| compound | space group | case | method | remark | result | lab value |
|---|---|---|---|---|---|---|
| zircon (ZrSiO4) | - | (110) surface plane, slab thickness = 7.0 Å | HSE06@PBE | - | calculated band gap 6.19 eV | bulk ZrSiO4 (I41/amd): band gap = 7.1 eV (estimate from synchrotron-excited luminescence spectra) |
| ordered SnS0.75Se1.25 | Pm | Bi(S) (site 1 of 3), 1 of 6 replaced | PBE+D3(BJ) | doubtful | substitutional energy 1.29 eV | - |